First-principles data

Compound, Symmetry, Case, experimental value, Functional, Remark, Result
MgF2, Imma, started as C2/m, MgF2 (P42/mnm): band gap = 12.4 eV (reflectance), AM05, -, computed Eg 6.66 eV
MoAl5, P6_322, -, -, r2SCAN, doubtful: it includes the strain energy of another functional's geometry, formation energy per atom -0.27 eV/atom
In2Ga2SSe3, P3m1, -1% biaxial strain in the (0001) plane, -, PET-MAD-S 1.6+D3(BJ) (machine-learned potential), -, energy relative to the unstrained structure 1.692 meV per atom; mean in-plane stress σ∥ (positive = tensile) -1.066 GPa
AuCrTe2, P-3m1, -, -, PBEsol, -, DOS within ~0.2 eV of EF 0.364 states/eV per atom; ⟨vF⟩ 5.197 10⁵ m/s; spin polarization around the Fermi energy 29.78 %; maximum atom-resolved spin moment 3.005 μ_B